compound, symmetry, case, theory, remark, result, experiment
wolframite-type magnesium molybdate, -, "Pd-for-Mo substitution, 1-in-4 replacement", HSE06, -, calculated maximum gap around the Fermi energy 2.233 eV; calculated occupied-unoccupied gap 2.233 eV; net spin magnetic moment per cell 2 Bohr magnetons; largest local spin magnetic moment μ_spin 0.796 Bohr magnetons, "undoped MgMoO4 (C2/m): band gap 4.97 eV (single crystal, optical absorption edge)"
Cd7S2Te5, R3m, "neutral missing Cd atom (site 1 of 7), 42 atoms per supercell", HISS, "doubtful: the moment doesn't fit the electron count, so bands are partly filled on this k-mesh", calculated maximum gap around the Fermi energy 0.960 eV; calculated occupied-unoccupied gap 0.000 eV; net spin magnetic moment per cell 0.881 Bohr magnetons; largest local spin magnetic moment μ_spin 0.140 Bohr magnetons, -
palmierite-type Ba3Nb2O8, R-3m, "Bi-for-Nb substitution, 1-in-4 replacement", DD-r2SCANH+SOC, -, calculated maximum gap around the Fermi energy 5.317 eV; calculated occupied-unoccupied gap 5.317 eV, -
Rb2MnHgCl6, R-3, -, HSE06, not the ground state, calculated maximum gap around the Fermi energy 1.711 eV; calculated occupied-unoccupied gap 1.711 eV; largest local spin magnetic moment μ_spin 4.553 Bohr magnetons, -
InGa5P2As4, Pmm2, "neutral missing Ga atom (site 4 of 5), 24 atoms per supercell", SG4, -, calculated maximum gap around the Fermi energy 0.340 eV; calculated occupied-unoccupied gap 0.000 eV, -
bridgmanite (MgSiO3), Pnma, "Sn substituting for Si, 12.5% Sn", HSE06, -, calculated maximum gap around the Fermi energy 6.979 eV; calculated occupied-unoccupied gap 6.979 eV, "undoped MgSiO3 (enstatite, Pbca): band gap 8.8 eV (300 K, normal-incidence specular reflectance)"
CaMgSc4O8, R3m, "Zr substituting for Sc (4-fold site), 1 in 16", PBEsol, -, calculated maximum gap around the Fermi energy 3.791 eV; calculated occupied-unoccupied gap 0.000 eV, -
Zn5S2Te3, I-4m2, "Hg substituting for Zn (next to 4 S), 1 in 15", LDA, -, calculated maximum gap around the Fermi energy 0.830 eV; calculated occupied-unoccupied gap 0.830 eV, -
Sn5S6Se4, P3m1, -, HSE06+D3(BJ), -, calculated maximum gap around the Fermi energy 1.362 eV; calculated occupied-unoccupied gap 1.362 eV, "SnS1.2Se0.8 (alloy, P-3m1): band gap 1.71 eV (300 K, piezoreflectance)"
KNa2AcI6, R3, "neutral I self-interstitial, 30 atoms per supercell", SCAN, -, calculated maximum gap around the Fermi energy 3.725 eV; calculated occupied-unoccupied gap 0.000 eV, -
Ba2MgBi2, Cmc2_1, -, DD-RSH-CAM, -, calculated maximum gap around the Fermi energy 0.975 eV; calculated occupied-unoccupied gap 0.975 eV, -
thortveitite-type indium pyrosilicate, -, "Ta-for-In substitution, 1-in-6 replacement", DD-RSH-CAM, -, calculated maximum gap around the Fermi energy 4.075 eV; calculated occupied-unoccupied gap 2.594 eV, -
In3Ga4Sb7, P1, "neutral Sb self-interstitial, 28 atoms per supercell", HSE06, -, calculated maximum gap around the Fermi energy 0.486 eV; calculated occupied-unoccupied gap 0.000 eV, -
Cs2CaCl2I2, I4/mmm, "Te-for-Cl substitution, 1-in-10 replacement", PBEsol, -, calculated maximum gap around the Fermi energy 3.081 eV; calculated occupied-unoccupied gap 0.412 eV, -
Ba2CuSi2O7, C2/c, "neutral Ba vacancy, 24-atom cell", HSE06, -, calculated maximum gap around the Fermi energy 3.924 eV; calculated occupied-unoccupied gap 1.364 eV; net spin magnetic moment per cell 0.000 Bohr magnetons; largest local spin magnetic moment μ_spin 0.000 Bohr magnetons, -
rhombohedral diantimony tritelluride, R-3m, -, HSE06, -, calculated maximum gap around the Fermi energy 0.442 eV; calculated occupied-unoccupied gap 0.442 eV, "band gap 0.3 eV (tetradymite, 298 K)"
In2Ga2Al3Sb7, Imm2, "B-for-Al substitution (site 1 of 2), 1-in-6 replacement", HSE06, -, calculated maximum gap around the Fermi energy 0.912 eV; calculated occupied-unoccupied gap 0.912 eV, -
beta-diarsenic tritelluride, R-3m, "Cu-for-As substitution, 1-in-14 replacement", mBEEF, -, calculated maximum gap around the Fermi energy 0.460 eV; calculated occupied-unoccupied gap 0.000 eV, undoped As2Te3 (C2/m): band gap 1.0 eV (298 K)
Mg3MoO6, R-3, -, HSE06, -, calculated maximum gap around the Fermi energy 3.947 eV; calculated occupied-unoccupied gap 3.947 eV, -
ScInTe3, Cc, -, rVV10, -, calculated maximum gap around the Fermi energy 0.294 eV; calculated occupied-unoccupied gap 0.294 eV, -
copper(II) metasilicate (CuSiO3), Pmma, -, CAM-B3LYP, not the ground state; doubtful, calculated maximum gap around the Fermi energy 6.973 eV, "CuSiO3 (dehydrated dioptase, R-3): band gap 3.52 eV (powder, 300 K, UV-VIS reflectance)"
Cu2ZnSnS4, I-4, "Ta substituting for Zn, 1 in 5", HSE06, -, calculated maximum gap around the Fermi energy 0.738 eV; calculated occupied-unoccupied gap 0.000 eV, -
magnesium telluride (MgTe), R3m, "Ca-for-Mg substitution (site 1 of 3), 1-in-21 replacement", HSE12, -, calculated maximum gap around the Fermi energy 3.591 eV; calculated occupied-unoccupied gap 3.591 eV, "undoped MgTe (zincblende, F-43m): band gap 3.4 eV (direct, low temperature)"
HgZn3O4, Pmn2_1, "N-for-O substitution (site 2 of 3), 1-in-16 replacement", HSE06, -, calculated maximum gap around the Fermi energy 1.078 eV; calculated occupied-unoccupied gap 1.078 eV; net spin magnetic moment per cell 1 Bohr magnetons; largest local spin magnetic moment μ_spin 0.464 Bohr magnetons, -
SrZnOTe, P63mc, -, GW (G₀W₀@PBEsol), -, calculated maximum gap around the Fermi energy 2.956 eV; calculated occupied-unoccupied gap 2.956 eV, -
Si2CN4, Aea2, "Ni substituting for Si, 25% Ni", HSE06, -, calculated maximum gap around the Fermi energy 3.361 eV; calculated occupied-unoccupied gap 0.293 eV; largest local spin magnetic moment μ_spin 1.833 Bohr magnetons, -
Rb4K2Fe2O5, Cm, "Ni-for-Fe substitution (site 1 of 2), 1-in-4 replacement", HSE06, -, calculated maximum gap around the Fermi energy 2.466 eV; calculated occupied-unoccupied gap 2.466 eV; net spin magnetic moment per cell 2 Bohr magnetons; largest local spin magnetic moment μ_spin 3.394 Bohr magnetons, -
MgZn6O7, R3, -, vdW-DF2, -, calculated maximum gap around the Fermi energy 1.181 eV; calculated occupied-unoccupied gap 1.181 eV, -
ScSb3Se6, Cm, "neutral missing Sb atom (site 1 of 3), 30 atoms per supercell", HSE06+D3(BJ), -, calculated maximum gap around the Fermi energy 0.603 eV; calculated occupied-unoccupied gap 0.000 eV, -
Ga3Al5P2As6, R3m, "neutral H at an interstitial site, 48 atoms per supercell", r2SCAN, -, calculated maximum gap around the Fermi energy 1.144 eV; calculated occupied-unoccupied gap 0.000 eV, -
AgCuHgSiSe4, I-4, "Cd-for-Hg substitution, 1-in-4 replacement", LC-ωPBE, -, calculated maximum gap around the Fermi energy 5.449 eV; calculated occupied-unoccupied gap 5.449 eV, -
Cu2Ga2S3Te, C2, -, PBEsol+D3(BJ), -, calculated maximum gap around the Fermi energy 0.560 eV; calculated occupied-unoccupied gap 0.560 eV, -